First-principles data

PBE gives TiGeSi2N4O2 in P1 a formation energy from the elements of -1.38 eV per atom.
RPBE predicts that the MgSi (010) surface in P-1 (slab thickness = 11.5 Å) (remark: doubtful: it includes the strain energy of another functional's geometry) has a surface energy γ of 0.70 J/m2.
PBEsol predicts that the (100) surface of MnP-type NiSi in Pnma (7.7 Å film) has a work function φ of 4.70 eV. Measurements on NiSi (Pnma) find a work function of 4.84 eV.
PBE+D3(BJ) predicts that a neutral In-on-P antisite defect in ordered In0.5Al0.5P in P-4m2 (periodic cell with 32 atoms) has a computed maximum bandgap in the neighbourhood of the Fermi energy of 0.318 eV and a computed E_gap (HOMO-LUMO) of 0.000 eV. In the lab, In0.5Al0.5P (zincblende random alloy, F-43m) shows a smallest direct gap of 2.6 eV (film, low-temperature optical absorption).